DFT results

HSE06 gives Pb4Cd2S3Se3 in C2/m (+0.75% uniaxial strain along [010]) a volume of 25.9 Å³/atom.

r2SCAN+D4 predicts that CdI2-type silicon disulfide (at 1.5 gigapascals) has a volume of 17.5 Å³/atom. Experimentally, SiS2 (I-42d) at ambient pressure has a volume of 21.34 Å³/atom (diffraction).

PET-MAD-S 1.6 (machine-learned potential) predicts that In4NP3 in P3m1, trigonal has a volume of 23.0 Å³/atom.

PBEsol gives PtCu2Al4 in Cmmm, orthorhombic a volume of 14.5 Å³/atom.

r2SCAN predicts that ordered Mg0.5Cd0.5Pd in Fm-3m, cubic has a volume of 16.4 Å³/atom.

BEEF-vdW gives WCuAl in P4/nmm, tetragonal a volume of 14.6 Å³/atom.

r2SCAN gives CdAsP in C2, monoclinic a volume of 23.9 Å³/atom.

MACE-MPA-0 (machine-learned potential) predicts that SrCu3O4 in Cmmm, orthorhombic (-1.5% [010] uniaxial strain) has a volume of 13.8 Å³/atom.